Ge3Si2 (R-3m), neutral Si interstitial, 30-atom cell, Ge-rich by PBEsol → formation energy 3.0 eV
rocksalt SrS (Fm-3m) by LAK → volume 28 Å³ per atom [observed: volume 27.14 Å³/atom (diffraction)]
CuZnS2 (P3m1), (11-20) surface, 7.5 Å film by r2SCAN → density of states within about 0.2 eV of the Fermi level 0.449 states/eV per atom
Ag2 Au3, slab cut parallel to the (001) plane, approx. thickness: 7 Å, orientation: {110} (parent cubic basis) by PBEsol → lattice constant a 2.854 Å, lattice constant b 4.091 Å, mean distance to the nearest neighbour 2.798 Å, height between the outermost atoms 5.587 Å
C5 Hf4 Nb1 (I4/mmm), O_C (next to 5 Hf and 1 Nb), 20% O doping by PW91 → density of states within about 0.4 eV of the Fermi level 0.252 states/eV per atom
CoNi2Si6 (Immm), (100) surface, 5.7 Å film by r2SCAN+rVV10 → work function 5.1 eV
Ba2 Cu1 Hg1 O4 (P4/mmm), Cu_Hg^{0}, 32 atoms per supercell, pure elements as reference by MACE-MPA-0 (machine-learned potential) → formation energy 0.0 eV
(100) gamma-TiCu surface, t_film = 6.3 Å by LDA → surface energy 2.7 J/m²
ordered Zn0.5Cd0.5SnO3 (Cm) by PBE → transverse speed of sound in a polycrystal 2.922 km/s, elastic Debye temperature 405.1 K
As1 In4 N2 P1 (P-42m) by PBEsol → density 5.983 g/cm³, mean distance to the nearest neighbour 2.310 Å, lattice constant a 5.482 Å, lattice constant c 5.478 Å, mean distance from P to its 4 nearest neighbours 2.506 Å, mean distance from N to its 4 nearest neighbours 2.237 Å
B2 N1 P1 (Cm) by PBEsol → calculated band gap 0.0 eV
In2 N5 Y3 (R-3m) by HSE06 → calculated widest gap near the Fermi level 2.518 eV, calculated gap between filled and empty levels 2.518 eV
rucklidgeite (PbBi2Te4), two-dimensional crystal, 2-layer slab by PBE → electron affinity 3.8 eV
Cd1 Hg1 Te3 Zn1 (P3m1), V_Hg^{0}, 24 atoms per supercell, pure elements as reference by MACE-MPA-0 (machine-learned potential) → formation energy 0.7 eV
Al2 Co1 Cu1 (P4/mmm), Cu_Al^{0}, 32 atoms per supercell, pure elements as reference by LDA → formation energy 0.9 eV
Al3 B1 P4 (P-43m) by PBE+D3(BJ) (remark: doubtful: it includes the strain energy of another functional's geometry) → energy of mixing from BP and AlP in the F-43m structure 164.8 meV/atom
ordered In0.5Ga0.5N (Cm), C_N (site 6 of 6), 1-in-18 replacement by PW91 → net spin moment of the cell 0.926 μB, largest spin moment on one atom 0.228 μB
ordered Sn0.2Ge0.8 (Cm), Sb_Sn (site 2 of 2), 1-in-6 replacement by PBEsol → lattice constant a 7.194 Å, lattice constant b 4.148 Å, lattice constant c 17.19 Å, mean distance from the doped site to its 4 nearest neighbours 2.643 Å, change in volume per atom 0.784 %
Al5 Cu3 Ru2 (C2/m) by BLYP (remark: doubtful: it includes the strain energy of another functional's geometry) → formation energy -0.4 eV per atom
L21 LuAu2In by PBE → volume 21 Å³ per atom [observed: volume 19.84 Å³/atom (diffraction)]
Zr4CN3 (Pmmm), Se substituting for C, 1 in 4 by PBE → density of states within about 0.4 eV of the Fermi level 0.331 states/eV per atom
Pb2ZrNbO6 (Fm-3m) by MACE-MPA-0 (machine-learned potential) → bulk modulus 158 GPa
NbCrC (P4/nmm), (100) surface, 4.6 Å film by PBEsol (remark: doubtful) → net magnetic moment 0.2 μB per atom
ordered W0.5Mo0.5Se1.5Te0.5, two-dimensional crystal by r2SCAN (remark: doubtful) → electron affinity 3.9 eV